Computed values

Calculations on D022 tantalum trialuminide [No. 139] (-1% biaxial strain in the (001) plane) with EAM (force field) yield an average volume per atom of 16.8 Å^3/atom. In the lab, unstrained TaAl3 (I4/mmm) shows a volume of 15.75 Å³/atom (293 K, diffraction). With r²SCAN, we obtain for R-diniobium pentoxide (+2% uniaxial strain along [010]) (remark: without LO-TO splitting) a highest phonon wavenumber at q = 0 (without LO–TO splitting) of 820 1/cm. Experiment gives unstrained Nb2O5 (N, C2/m) a highest zone-centre phonon of 995 cm⁻¹ (298 K). With HISS, we obtain for TaRb2FrO4 [No. 121] a lowest ω_opt(Γ) (< 0 if imaginary) of -33.57 1/cm. With vdW-DF2, we obtain for Pd2Ti [No. 139] (+1% uniaxial strain along [100]) (remark: doubtful) a strain energy per atom of -0.604 meV atom⁻¹. Calculations on CuAu3 [No. 123] with GGA-PBEsol yield an average volume per atom of 15.6 Å^3/atom. Experiment gives CuAu3 (Pm-3m) a volume of 15.58 Å³/atom (diffraction). With GGA-PBEsol, we obtain for AgLi3Cl4 [No. 121] an average volume per atom of 21.3 Å^3/atom. With PET-OMAD-S (machine-learned potential), we obtain for In4NAs3 [No. 38] an average volume per atom of 24.7 Å^3/atom. With MS2, we obtain for CaSr2BaO4 [No. 65] (-1.6% biaxial strain in the (001) plane) a strain energy per atom of 5.078 meV atom⁻¹ and a ⟨σ∥⟩ (tension positive) of -2.993 GPa.